Computed values

Crystal  Space group  Case  experiment  Theory  Remark  Result
zirconium cobalt silicide ZrCoSi  No. 62  -  -  DFT (r2SCAN)  the magnetic order is undecided  magnetization M 0.27 μB per atom
spinel mercury indium sulfide  -  -  band gap 2.0 eV (spinel)  G0W0 with spin-orbit coupling  -  calculated band-gap energy 1.57 eV
promethium iridium phosphide PmIr2P2  No. 129  -  -  DFT (r2SCAN)  -  density 11.93 g/cm3; E_compound − E_competing phases 28 meV per atom; DOS at the Fermi level 0.31 per eV per atom
La5CS4  I4/m  (001) surface  -  RPBE  -  RPBE molecular adsorption energy of N2 -0.55 eV
Ta5Nb3  P4/mmm  -  -  DFT (r2SCAN)  -  magnetization M 0.00 μB per atom
CaLa2Se4  I-42d  -  -  DFT (r2SCAN)  -  density 5.66 g/cm3; E_compound − E_competing phases 15 meV per atom; cohesive energy per atom 5.20 eV/atom
Zn2SiO4-III  Pnma  -  Zn2SiO4 (willemite, R-3): band gap 5.4 eV  hybrid DFT (HSE06)  -  calculated Eg (direct) 4.71 eV
monoclinic germanium arsenide  -  -  -  r2SCAN+D4  -  work function difference ΔΦ between the two faces of a free-standing layer 0.00 eV
copper mercury fluoride CuHgF4  No. 140  -  -  DFT (r2SCAN)  -  calculated band-gap energy 1.78 eV
sulvanite Cu3VS4  No. 215  -  volume 19.59 Å³/atom (diffraction)  DFT (r2SCAN)  -  volume 19.4 Å^3/atom
CsCl-type zirconium cobalt(210) slab  -  -  -  DFT (r2SCAN)  -  surface formation energy 2.28 J m⁻²
gamma-magnesium orthogermanate  -  -  density 4.389 g/cm³ (spinel, single crystal, 298 K)  DFT (r2SCAN)  -  density 4.39 g/cm3; E_compound − E_competing phases -20 meV per atom; cohesive energy per atom 5.22 eV/atom